First-principles data

Q: What does PBEsol give for Au substituting for Pt in Nb2PtSi2 in P4/mbm (1 in 6)?
A: The ΔE_sub is 1.52 eV.

Task: estimate the r2SCAN result for a Sr atom occupying a Ba lattice site (6-fold site) in barium magnesium arsenide (Ba3Mg2As4) in C2/m (1/12 substitution).
Answer: ΔE_sub 0.02 eV

Q: What does r2SCAN+D3(BJ)-ATM+SOC give for a neutral vacancy on the Ta sublattice in ordered HfTa0.5Nb0.5C2 in R-3m (32 atoms per supercell, pure elements as reference) (remark: doubtful: it includes the strain energy of another functional's geometry)?
A: The formation energy is 6.95 eV.

Task: estimate the r2SCAN result for a W atom occupying a Sn lattice site in Cu3Au-type Pd3Sn (1/8 substitution).
Answer: cell parameter a 3.988 Å, average distance from the dopant site to its 12 nearest neighbors 2.747 Å and per-atom volume change ΔV/V0 -1.043 %

Q: What does PBEsol give for a Cd atom occupying an Ag lattice site (13-fold site) in Ti-Ag-Cu-Al compound TiAg2Cu3Al4 in Cm (1/6 substitution)?
A: The electronic density of states near the Fermi level (within about 0.4 eV) is 0.512 states/eV per atom.

In experiments on YTaO4 (P2/c), the optical gap is 5.1 eV (at an unstated temperature, from absorption and luminescence, on a powder).
Task: estimate the HISS result for M'-yttrium tantalate.
Answer: calculated maximum gap around the Fermi energy 6.635 eV and calculated energy of the lowest unoccupied state relative to the highest occupied state 6.635 eV

Task: estimate the HSE06 result for the (100) surface of InAl2As3 in Pmn21 (4.1 Å film).
Answer: conduction band minimum below the vacuum level 3.46 eV

Q: What does SG4 give for a (001) slab of calcium silver nitride (Ca2AgN) in Cmcm (d_slab = 4.9 Å)?
A: The workfunction is 2.57 eV.

Q: What does HSE06 give for a Si atom occupying a Ga lattice site in Mg-Ga compound MgGa in P-6m2 (1/18 substitution) (remark: doubtful)?
A: The electronic density of states near the Fermi level (within about 0.4 eV) is 0.305 states/eV per atom.

Q: What does PBEsol give for a Sb atom occupying a S lattice site (site 2 of 2) in 4H-zinc sulfide (1/16 substitution)?
A: The ΔE_sub is 3.14 eV.

Q: What does DD-r2SCANH give for Bi6MoO12 in R-3?
A: The calculated maximum gap around the Fermi energy is 3.208 eV and the calculated energy of the lowest unoccupied state relative to the highest occupied state is 3.208 eV.

Q: What does r2SCAN give for Ti3Ir2NiGaSi2 in Amm2?
A: The bulk modulus is 202 GPa.

Q: What does r2SCAN give for Co5Ni2Ge4 in P3m1?
A: The cell parameter a is 3.956 Å and the unit-cell parameter c is 9.899 Å.

Q: What does r2SCAN give for a Li atom occupying an Ir lattice site in iridium oxide (IrO2) in P4_2/mnm (1/8 substitution)?
A: The ΔE_sub is -1.07 eV.

Task: estimate the PBEsol result for a neutral Cu antisite on the In site in Gd-Cu-In compound GdCu4In in F-43m (24 atoms per supercell, pure elements as reference).
Answer: formation energy 0.89 eV

Task: estimate the LDA result for Ge substituting for Al in YAlC in Cmcm (1 in 12).
Answer: electronic density of states near the Fermi level (within about 0.4 eV) 0.205 states/eV per atom

Q: What does HSE06 give for a (001) slab of Fe-Sn compound Fe2Sn13 in P-1 (d_slab = 15.7 Å)?
A: The workfunction is 4.42 eV.

Q: What does HSE06 give for the (010) surface of Rb2CdO2 in Pbcn (9.5 Å film)?
A: The conduction band minimum below the vacuum level is 1.77 eV.

Q: What does r2SCAN+rVV10 give for RuPt2Al4 in R-3m?
A: The electronic density of states near the Fermi level (within about 0.2 eV) is 0.254 states/eV per atom.

Q: What does rev-vdW-DF2 give for a sheet of ZrSnSSe3 in Pm (1 layer)?
A: The directionally averaged hole effective mass (harmonic mean) is 0.279 m0.

Task: estimate the optB88-vdW result for a (010) slab of strontium scandium copper telluride (SrScCuTe3) in P2_1/m (d_slab = 4.2 Å).
Answer: calculated lowest direct band-gap energy E_dir 1.889 eV

Task: estimate the PBEsol result for a Se atom occupying an O lattice site (4-fold site) in lutetium tantalate (LuTaO4) in P2/c (1/16 substitution).
Answer: ΔE_sub 5.50 eV

Task: estimate the HISS result for a sheet of HfTi2Te6 in P-31m (4 layers).
Answer: workfunction 4.81 eV

Task: estimate the PBEsol result for a (010) slab of Ru-Ni-Al compound RuNi5Al6 in Cmmm (d_slab = 6.1 Å).
Answer: specific surface energy 1.86 J/m2